Computed values

## Zn4Sn3SiP8 in C2, -1.2% biaxial strain in the (001) plane
GGA-PBEsol results
theoretical minimum vertical band gap: 1.057 eV

## lutetium oxide fluoride in R-3m
r²SCAN results
theoretical minimum vertical band gap: 5.756 eV

## alpha-cristobalite SiO2 in P41212, +4.5% shear strain between [001] and [100]
HSE results
remark: doubtful: the cell may not be fully relaxed
theoretical minimum vertical band gap: 7.358 eV
experiment: unstrained SiO2 (P42/mnm): optical gap = 8.75 eV (single crystal, 290 K, optical absorption threshold)

## C3H7NO2 in P-1
DFT-LDA results
theoretical minimum vertical band gap: 5.628 eV

## AgYIn2I6 in R3
HSE results
remark: doubtful: the cell's symmetry or starting geometry may have kept it from a lower structure
theoretical minimum vertical band gap: 2.594 eV
harmonic mean of the directional hole effective masses: 1.435 m_0

## C6H4N2Se in P21/c, at 3 GPa
DD-RSH-CAM results
theoretical minimum vertical band gap: 5.246 eV

## elemental nitrogen in Immm, at 3 GPa
HSE06+D3 results
theoretical minimum vertical band gap: 9.322 eV
median photon energy of the optical transitions: 13.50 eV
experiment: N2 (Pa-3): optical gap = 8.5 eV (film, 6 K, VUV absorption)

## Tl2Ni3Se4 in Fmmm, +1.2% shear strain between [010] and [100]
HSE results
theoretical minimum vertical band gap: 1.069 eV
strain energy per atom: 0.020 meV/atom
shear stress component: 0.116 GPa

## C2H8IN in C2/m
HSE06+D3 results
theoretical minimum vertical band gap: 5.628 eV
harmonic mean of the directional hole effective masses: 1.699 m_0

## C9H5N in P-1
LC-ωPBE results
theoretical minimum vertical band gap: 9.150 eV

## Li6Ba4TaNbN8 in C2
HSE results
theoretical minimum vertical band gap: 3.706 eV
median photon energy of the optical transitions: 6.798 eV

## C6H14F2N2O10Sn2 in P-1, at 3 GPa
TASK results
theoretical minimum vertical band gap: 3.243 eV

## PbHg4Se5 in I-4m2
HSE results
theoretical minimum vertical band gap: 0.498 eV

## POI3 in Pmn21
DD-PBE0 results
theoretical minimum vertical band gap: 4.301 eV

## LaNa2BiS4 in P-1
LAK results
theoretical minimum vertical band gap: 3.267 eV

## strontium aluminum niobate in P4/mmm
HSE results
theoretical minimum vertical band gap: 2.513 eV

## SrB2PbSe6 in R-3
r²SCAN results
remark: doubtful: the gap is so narrow that the bands may be crossed or inverted
theoretical minimum vertical band gap: 0.116 eV

## Li2CdSiTe4 in P1
SG4 results
theoretical minimum vertical band gap: 1.088 eV

## Cs2RbKCd4P4 in C2/m, -1% biaxial strain in the (010) plane
r²SCAN results
theoretical minimum vertical band gap: 0.675 eV

## cadmium monosulfide in Cmcm
DFT-LDA results
remark: doubtful: the gap is so narrow that the bands may be crossed or inverted
theoretical minimum vertical band gap: 0.948 eV
experiment: CdS (P63mc): band gap = 2.41 eV

## AsSBr in P-1
HSE06+D3(BJ) results
remark: doubtful: the cells may differ in a second way, such as a distortion that only some of them made, so their differences needn't come from the stated change
theoretical minimum vertical band gap: 2.175 eV

## Ga2Al2NP3 in Cm
r²SCAN results
theoretical minimum vertical band gap: 0.866 eV

## Li2Au2SeS in C2/m, -0.5% biaxial strain in the (010) plane
mBJ results
theoretical minimum vertical band gap: 2.247 eV

## Hf3SnS5Se3 in P3m1
rev-vdW-DF2 results
theoretical minimum vertical band gap: 0.848 eV